According to HSE06@PBE, clinopyroxene MgGeO3 has a calculated band gap Eg of 4.51 eV. Experimentally, MgGeO3 (Pbca) has an optical gap of 5.68 eV (polycrystal, 295 K, diffuse reflectance).

According to revPBE, the (10-10) face of wurtzite AlAs (P63mc) (slab thickness = 13.9 Å) has a calculated band gap Eg of 1.56 eV. In experiments on bulk AlAs (cubic, F-43m), the band gap is 2.16 eV (indirect).

At the PBE0@PBE level, the (100) surface of NaAuO2 (C2/m) (8.9 Å film) shows a calculated band gap Eg of 3.36 eV.

According to r²SCAN+rVV10, clausthalite (PbSe) has a calculated band gap Eg of 0.56 eV. Experimentally, PbSe (Fm-3m) has a band gap of 0.27 eV (approximate).

At the DFT-LDA level, the (110) surface of chalcopyrite CdSiAs2 (I-42d) (8.5 Å film) shows a calculated band gap Eg of 0.81 eV. When bulk CdSiAs2 (chalcopyrite, I-42d) is measured, the band gap is 1.6 eV (298 K).

According to RPBE, the (11-20) face of ScVC2 (R-3m) (slab thickness = 7.7 Å) has a calculated band gap Eg of 0.00 eV.

At the DFT (r2SCAN) level, the (010) face of WIrO4 (Cmmm) (slab thickness = 13.4 Å) shows a calculated band gap Eg of 0.00 eV.

According to PBE0@PBE, the (010) face of SiGe2N4 (P21/m) (slab thickness = 4.5 Å) has a calculated band gap Eg of 2.50 eV.

According to rSCAN, the (110) face of β-SiC (hydrogen-terminated film, 9.2 Å thick) has a calculated band gap Eg of 2.42 eV. In experiments on bulk SiC (β, sphalerite, F-43m), the band gap is 2.3 eV (298 K).

At the HSE06@PBE level, ordered In0.5Ga0.5Se (Pm) shows a calculated band gap Eg of 1.13 eV.

According to PBE0@PBE, the (010) face of MgSn2O3 (P21/m) (slab thickness = 6.0 Å) has a calculated band gap Eg of 2.77 eV.

At the HSE06+D3(BJ) level, the (11-20) surface of GaAlPSb (P3m1) (8.2 Å film) shows a calculated band gap Eg of 1.85 eV.